First-principles data

We ran HSE12 on GeSi4Sn (P-3m1) (remark: doubtful) and found that its calculated smallest direct gap is 0.797 eV. When BiCsSSe (R3m) ((0001) in-plane biaxial strain of +0.8%) is calculated with DD-r2SCANH, the calculated smallest direct gap is 2.450 eV. We ran HSEsol on CdSb2Sr2 (Cmc21) and found that its calculated smallest direct gap is 1.211 eV. We ran GLLB-SC on HfPbS3 (R-3c) and found that its calculated smallest direct gap is 2.505 eV. We ran HSE06 on CaNaNbO6Pb (F-43m) (at the lattice parameters of NaSrPbNbO6) and found that its calculated smallest direct gap is 3.508 eV. When C4H5BrClN3 (P-1) (under an applied pressure of 0.5 GPa) is calculated with r2SCAN+rVV10, the calculated smallest direct gap is 2.511 eV. When chalcopyrite copper indium ditelluride is calculated with HSE06, the calculated smallest direct gap is 0.963 eV. Experiment gives it a band gap of 1.06 eV. When MgPb3S6Sn2 (P3m1) (at the lattice parameters of MgPb3Sn2Se6) is calculated with PBE0, the calculated smallest direct gap is 2.046 eV. When C14H14N4O6 (P-1) (uniaxial [010] strain of +2.4%, laterally clamped) is calculated with r2SCAN+D3(BJ), the calculated smallest direct gap is 2.167 eV. When Al2BIn3P6 (P3m1) (under an applied pressure of 3 GPa) is calculated with HSE06, the calculated smallest direct gap is 0.620 eV. When AgBrSrTe (P4/nmm) (at the lattice parameters of SrAgTeCl) is calculated with PBEsol+D3(BJ), the calculated smallest direct gap is 1.576 eV. When antifluorite magnesium methanide (uniaxially strained by -1% along [111]) is calculated with GLLB-SC, the calculated smallest direct gap is 2.488 eV. We ran PBEsol on BiF6Tl (Fm-3m) and found that its calculated smallest direct gap is 2.792 eV. We ran rVV10 on CS14 (R-3m) (at 1.5 GPa) and found that its calculated smallest direct gap is 2.203 eV. When CdH12O9Te (R3) is calculated with HSE06, the calculated smallest direct gap is 5.899 eV. We ran GLLB-SC on CKNO (R3m) and found that its calculated smallest direct gap is 9.046 eV. We ran HSE06 on ordered PbSr0.5Ca0.5S2 (P2/m) and found that its calculated smallest direct gap is 2.402 eV and its hole mass (harmonic mean over directions) is 0.356 m_e. When tetragonal trizinc diphosphide is calculated with r²SCAN, the calculated smallest direct gap is 0.659 eV. In the lab, Zn3P2 (P42/nmc) shows a band gap of 1.5 eV. We ran WC on Al4Ga2InN7 (R3m) and found that its calculated smallest direct gap is 1.443 eV. When Ba2BiI (R-3m) is calculated with PBEsol, the calculated smallest direct gap is 0.828 eV. We ran HSEsol on CaPb4S5 (I4/m) and found that its calculated smallest direct gap is 1.556 eV and its median energy of the optical transitions is 3.860 eV. When C18H4I4N4S4 (P-1) (at 4 GPa) is calculated with M06-HF, the calculated smallest direct gap is 6.815 eV. When Na2AgTlF6 (R3) is calculated with HSE06, the calculated smallest direct gap is 2.980 eV. We ran HSE06 on C4H7BrINO2 (Cc) and found that its calculated smallest direct gap is 3.724 eV and its hole mass (harmonic mean over directions) is 4.078 m_e. We ran evGW@r2SCAN on ordered Ba0.5Ca0.5TiO3 (Pmm2) ((100) in-plane biaxial strain of +2.4%) and found that its calculated smallest direct gap is 5.830 eV. We ran HSE06 on Al3GaIn3P7 (R3m) ((0001) in-plane biaxial strain of -2%) and found that its calculated smallest direct gap is 2.162 eV, its energy relative to the unstrained cell is 10.30 meV/atom and its mean in-plane stress, positive in tension is -3.696 GPa. When ZnSnSb2 (I-42d) (+3% uniaxial strain along [100], other dimensions held) is calculated with HISS, the calculated smallest direct gap is 0.665 eV, the energy relative to the unstrained cell is 6.738 meV/atom and the uniaxial stress, positive in tension is 2.279 GPa. In the lab, unstrained ZnSnSb2 (I-42d) shows a band gap of 0.4 eV. When elemental fluorine (Cmce) is calculated with QSGW, the calculated smallest direct gap is 12.28 eV. We ran vdW-DF on Zr4Fe2Pt2SbAs3 (C2) (-4.5% biaxial strain in the (100) plane) and found that its calculated smallest direct gap is 1.355 eV. We ran HSE06 on Al2GaIn3Sb6 (C222) and found that its calculated smallest direct gap is 0.835 eV. We ran HSE06 on BiCl6MgRb (P312) (under an applied pressure of 3 GPa) and found that its calculated smallest direct gap is 4.984 eV and its median energy of the optical transitions is 10.29 eV. We ran HSE06 on CaHfN2 (P4/nmm) and found that its calculated smallest direct gap is 2.863 eV and its median energy of the optical transitions is 7.368 eV.